First-principles data

| crystal | symmetry | experiment | functional | vibrationally corrected PBEsol equilibrium volume at 300 K [Å³/atom] |
|---|---|---|---|---|
| cubic NaHgBi | F4̄3m, no. 216 | - | PBEsol, at 300 K with vibrations | 29.06 |
| hexagonal Zr₅Tl₃Sn | P6₃/mcm, no. 193 | - | PBEsol, at 300 K with vibrations | 22.30 |
| orthorhombic Sc₃B₂N₃ | Cmmm, no. 65 | - | PBEsol, at 300 K with vibrations | 10.12 |
| cubic Li₃RhHg₄ | Im3̄m, no. 229 | - | PBEsol, at 300 K with vibrations | 16.87 |
| SmB2C2 | P4/mbm | - | PBEsol, at 300 K with vibrations | 10.57 |
| PdCu3N | Pm-3m | - | PBEsol, at 300 K with vibrations | 11.30 |
| trigonal Re₂H | P3̄m1, no. 164 | - | PBEsol, at 300 K with vibrations | 10.38 |
| rhombohedral Tm₂Zn₁₇ | R3̄m, no. 166 | volume 15.91 Å³/atom (diffraction) | PBEsol, at 300 K with vibrations | 15.27 |
| orthorhombic Mo₃ZnGa₂B₃ | Cmcm, no. 63 | - | PBEsol, at 300 K with vibrations | 11.57 |
| hexagonal AlB₂ | P6/mmm, no. 191 | - | PBEsol, at 300 K with vibrations | 8.62 |
| triclinic Ga₃Al₂SiSb₄ | P1, no. 1 | - | PBEsol, at 300 K with vibrations | 27.44 |
| La3S4 | I-43d | volume 23.52 Å³/atom (diffraction) | PBEsol, at 300 K with vibrations | 23.11 |
| LiPrHoAl | F-43m | - | PBEsol, at 300 K with vibrations | 24.75 |
| rhombohedral SmTaC₂ | R3̄m, no. 166 | - | PBEsol, at 300 K with vibrations | 13.54 |
| 2H-AlP | - | - | PBEsol, at 300 K with vibrations | 20.58 |
| orthorhombic Ca₃ErGa₂ | Pmc2₁, no. 26 | - | PBEsol, at 300 K with vibrations | 27.11 |
| tetragonal CaZn₂Si₂ | I4/mmm, no. 139 | - | PBEsol, at 300 K with vibrations | 17.82 |
| rhombohedral Mg₂Pd₅CdPb₂ | R3m, no. 160 | - | PBEsol, at 300 K with vibrations | 17.56 |
| orthorhombic Ni₂SnP | Pnma, no. 62 | - | PBEsol, at 300 K with vibrations | 14.44 |
| trigonal Ni₂Ga₃ | P3̄m1, no. 164 | volume 13.89 Å³/atom (diffraction) | PBEsol, at 300 K with vibrations | 13.68 |
| cubic PaHfTc₂ | Fm3̄m, no. 225 | - | PBEsol, at 300 K with vibrations | 18.30 |
| trigonal SrOsRhP₂ | P3₂21, no. 154 | - | PBEsol, at 300 K with vibrations | 18.18 |
| ThRhSi3 | I4mm | - | PBEsol, at 300 K with vibrations | 17.37 |
| hexagonal DyZnSn | P6₃/mmc, no. 194 | - | PBEsol, at 300 K with vibrations | 22.32 |
| tetragonal Sc₂Rh₅GaB₂ | P4/mbm, no. 127 | volume 13.06 Å³/atom (diffraction) | PBEsol, at 300 K with vibrations | 13.03 |
| cubic LuCu₄Ga | F4̄3m, no. 216 | - | PBEsol, at 300 K with vibrations | 14.13 |
| cubic Os₃Ge₇ | Im3̄m, no. 229 | - | PBEsol, at 300 K with vibrations | 16.56 |
| hexagonal TbPdP | P6₃/mmc, no. 194 | - | PBEsol, at 300 K with vibrations | 18.52 |
| CsCl-type TmMg | - | volume 26.35 Å³/atom (diffraction) | PBEsol, at 300 K with vibrations | 25.79 |
| cubic La₅Ru₃Al₂ | I2₁3, no. 199 | - | PBEsol, at 300 K with vibrations | 23.91 |
| hexagonal Hf₂Zr₃Ir₃N | P6₃/mcm, no. 193 | - | PBEsol, at 300 K with vibrations | 16.77 |
| tetragonal TiTcRuSb | P4/nmm, no. 129 | - | PBEsol, at 300 K with vibrations | 15.28 |